Comparing methods with experiment: static dielectric constant

thiospinel FeSc2S4
- calculated, r²SCAN+U and PBEsol+U: 17.2
- expt.: 10 (polycrystal, oscillator fit to far-infrared reflectivity scaled to THz data)

hexagonal Y2O2S
- calculated, r2SCAN meta-GGA: 13.2
- calculated, DFT (PBEsol): 13.66
- calculated, DFT (PBE): 14.6
- expt.: 18 (approximate)

orthorhombic CaZrO3 (Pnma)
- calculated, PBE0: 37.4
- calculated, DFT (PBEsol): 40.18
- calculated, r2SCAN meta-GGA: 37.5
- calculated, r²SCAN+D3(BJ)-ATM: 35.88
- calculated, HSE06 hybrid DFT: 37.7
- calculated, r²SCANh: 35.5
- calculated, r²SCAN0: 32.7
- expt.: 28 (perovskite, ceramic)

cubic BaSnO3
- calculated, DFT (PBE): 24.6
- calculated, PBE+D3: 22.6
- calculated, DFT (PBEsol): 22.33
- calculated, r²SCAN+rVV10: 17.6
- calculated, HSE06 hybrid DFT: 19.4
- calculated, PBE0: 19.1
- calculated, r2SCAN meta-GGA: 18.3
- calculated, HSE06+D3: 17.8
- expt.: 20 (perovskite, ceramic, 293 K, at 1 MHz)
- expt.: 18 (cubic perovskite)

orthorhombic LaScO3 (Pnma)
- calculated, r²SCANh: 28.2
- calculated, HSE06 hybrid DFT: 28.3
- calculated, r²SCAN+D3(BJ)-ATM: 29.16
- calculated, r2SCAN meta-GGA: 30
- calculated, DFT (PBEsol): 31.34
- expt.: 30 (298 K)

cubic Ni3B7O13I boracite
- calculated, r²SCAN+U and HSE06: 23.5
- expt.: 14 (boracite, along a, 260 K)

KBrO3 (R3m)
- calculated, r2SCAN meta-GGA: 6.27
- calculated, DFT (PBEsol): 6.942
- calculated, r²SCAN+D3(BJ): 6.187
- calculated, r²SCAN+D3(BJ)-ATM: 6.207
- calculated, DFT (PBE): 6.726
- calculated, HSE06 hybrid DFT: 6.3
- expt.: 7.3 (298 K, at 2 MHz)

orthorhombic HgO
- calculated, PBE+D3(BJ): 11.73
- calculated, r²SCAN+D4: 10
- calculated, r²SCAN+rVV10: 10.8
- calculated, r2SCAN meta-GGA: 9.9
- calculated, DFT (PBEsol): 10.7
- calculated, r²SCAN and r²SCAN+rVV10: 10.8
- calculated, r²SCANh: 8.9
- expt.: 9.4 (298 K, yellow form, at 100 kHz)
- expt.: 12.6 (red, 298 K, at 100 kHz)

rhodochrosite (MnCO3)
- calculated, PBEsol+U: 9.53
- expt.: 8.26 (powder, coaxial line at 900 MHz)

Cr2O3 (R-3c)
- calculated, DFT (PBE): 15.3
- calculated, r²SCAN, with HSE06's ε∞: 10.3
- calculated, revPBE+D3: 14.8
- calculated, PBE0: 10.2
- calculated, HSE06 hybrid DFT: 10.3
- calculated, DFT (PBEsol): 16.3
- calculated, DFT-LDA: 20.3
- calculated, r²SCAN+D3, with HSE06's ε∞: 10.2
- expt.: 12.83 (average over crystal directions)
- expt.: 12 (at 1.75-2 MHz)
- expt.: 11.9
- expt.: 13.3

tetragonal BaO2 (I4/mmm)
- calculated, HSE06 hybrid DFT: 15.8
- calculated, DFT-LDA: 13.46
- calculated, r²SCANh: 13.4
- calculated, r2SCAN meta-GGA: 14
- calculated, DFT (PBE): 18.45
- calculated, HSEsol: 14
- calculated, r²SCAN+D3: 13.4
- calculated, HSE06+D3: 13.6
- expt.: 10.7 (C11, at 2 MHz)

nitratine (NaNO3)
- calculated, DFT (PBEsol): 5.449
- calculated, r2SCAN meta-GGA: 5.3
- calculated, DFT (PBE): 5.614
- expt.: 5.18 (polycrystal, solidified from the melt)
- expt.: 6.85 (292 K, at 200 kHz)
- expt.: 5.2 (293 K)